With SCAN, we obtain for CoAg (P-6m2) (no spin) (remark: doubtful) a density of states within about 0.4 eV of the Fermi level of 1.927 states/eV per atom.
Calculations on an atomically thin sheet of HfZrSn2Se8 (in-plane strain: +1.5%, biaxial) with PBEsol yield a work function of 5.92 eV.
With PBEsol, we obtain for Fe2Pt3Ni3 (P4mm) (-2% strain applied along the [001] axis) (remark: doubtful) a mean transverse strain of 0.702 %.
Calculations on ordered Sn0.5Ge0.5Se (R-3m) ((0001) biaxial strain, ε = -2.4%) with PBE yield an energy relative to the unstrained cell of 8.157 meV/atom and a mean in-plane stress, positive in tension of -2.134 GPa.
Calculations on ZrTi3O8 (P-4m2) (+0.75% uniaxial strain along [110]) with GFN1-xTB (tight binding) yield an energy relative to the unstrained cell of 0.280 meV/atom and a uniaxial stress, positive in tension of 1.092 GPa.
Calculations on beta-GaSe (P63/mmc) (at 1.5 GPa) with r²SCAN+D3(BJ) yield a hole mass (harmonic mean over directions) of 0.258 m_e. When GaSe (hexagonal, P63/mmc) at ambient pressure is measured, the hole mass is 0.8 m_e (in the basal plane).
With revPBE, we obtain for an atomically thin sheet of tungsten disulphide (in-plane strain: -1%, biaxial) a calculated smallest direct gap of 1.903 eV.
Calculations on Pd3Fe (C2/m) with MACE-MPA-0 (machine-learned potential) yield a formation energy of -0.07 eV/atom. Experimentally, Pd3Fe (Pm-3m) has a formation enthalpy of -63.99 kJ/mol (high-temperature direct synthesis calorimetry).
Calculations on zinc sulphide (P63mc) with PBEsol yield a calculated band gap of 2.09 eV. Experiment gives ZnS (sphalerite, F-43m) a band gap of 3.6 eV.
With PET-OMat-S+D3(BJ) (machine-learned potential), we obtain for tin(IV) sulfide (I-42d) (remark: doubtful: it relaxed to a cell whose proportions differ from the given one's by over 8%) a volume of 26.4 Å³/atom.
Calculations on Na2SO (P31m) ((0001) biaxial strain, ε = +1%) with MACE-MPA-0 (machine-learned potential) yield an energy relative to the unstrained cell of 0.779 meV/atom and a mean in-plane stress, positive in tension of 0.682 GPa.
With PBE+D3, we obtain for ordered Sn0.25Si0.75O2 (C2) a calculated smallest direct gap of 3.498 eV.